First-principles data

1. hexagonal barium bromide, free holes: HSE06 + SOC S at carrier concentration 1e+18 cm⁻³ and T = 300 K 639 μV K⁻¹, S at carrier concentration 1e+19 cm⁻³ and T = 300 K 441 μV K⁻¹, S at carrier concentration 1e+20 cm⁻³ and T = 300 K 248 μV K⁻¹, S at carrier concentration 1e+21 cm⁻³ and T = 300 K 86 μV K⁻¹
2. alpha-nickel(II) orthosilicate: r2SCAN+U and HSE06 strongest IR peak position 953 cm-1, IR intensity of the most intense mode 756 km/mol, total infrared absorption intensity 3996 km/mol, maximum polar LO phonon wavenumber 1047 cm-1
3. ZnInPS (space group R3m): HSE06 + SOC intrinsic Seebeck coefficient at 900 K with DOS scattering -916 μV K⁻¹
4. CaFe3O5 (space group Cmcm): r2SCAN+U and HSE06 strongest IR peak position 304 cm-1, IR intensity of the most intense mode 2588 km/mol, total infrared absorption intensity 7904 km/mol, maximum polar LO phonon wavenumber 710 cm-1
5. BaCu(CO3)F2 (space group Pbcm): r2SCAN cell volume per atom 12 Å³/atom [measured: volume = 12.48 Å³/atom (diffraction)]
6. C40 tantalum digermanide: PBEsol + SOC Drude plasma energy 3.7 eV, rms Fermi velocity 0.45 ×10⁶ m/s, Allen–Dynes logarithmically averaged phonon energy 16 meV, Allen–Dynes root-mean-square phonon frequency ω_2 18 meV, electron-phonon coupling constant λ times mean square phonon energy 170 meV², phonon energy at which the cumulative electron-phonon coupling λ(ω) reaches half its total 16 meV
7. Cs2Te2 (space group Pbam): r2SCAN+rVV10 root-mean-square displacement of Cs along one axis at 298 K 0.159 angstrom, root-mean-square displacement of Te along one axis at 298 K 0.150 angstrom
8. Ag2FeInO4 (space group P-3m1): r2SCAN+U Ag-projected mean phonon frequency 110 cm-1, Fe-projected mean phonon frequency 215 cm-1, In-projected mean phonon frequency 185 cm-1, O-projected mean phonon frequency 430 cm-1
9. Mg6GeO8 (space group Fm-3m): r2SCAN most intense Raman peak 630 cm-1, area fraction of the most intense Raman line in per cent 81, absolute Raman efficiency of the dominant peak 49 ×10⁻⁹ per cm per sr, total Raman scattering efficiency 60 ×10⁻⁹ per cm per sr, directionally averaged high-frequency permittivity 2.99
10. Zn3CrN4 (space group Pmn2_1): r2SCAN root-mean-square displacement of Zn along one axis at 298 K 0.078 angstrom, root-mean-square displacement of Cr along one axis at 298 K 0.057 angstrom, root-mean-square displacement of N along one axis at 298 K 0.073 angstrom
11. MgZrPd2Sb2 (space group I-42d), T = 300 K: r2SCAN intragranular κ_lat along the a axis (grain size 100 nm) 4.4 W/(m·K), intragranular κ_lat along the b axis (grain size 100 nm) 4.4 W/(m·K), lattice thermal conductivity along the c axis within a single 100 nm grain 4.3 W/(m·K)
12. rhombohedral samarium oxyfluoride, free holes: HSE06 S at carrier concentration 1e+18 cm⁻³ and T = 900 K 802 μV K⁻¹, S at carrier concentration 1e+19 cm⁻³ and T = 900 K 604 μV K⁻¹, S at carrier concentration 1e+20 cm⁻³ and T = 900 K 405 μV K⁻¹, S at carrier concentration 1e+21 cm⁻³ and T = 900 K 207 μV K⁻¹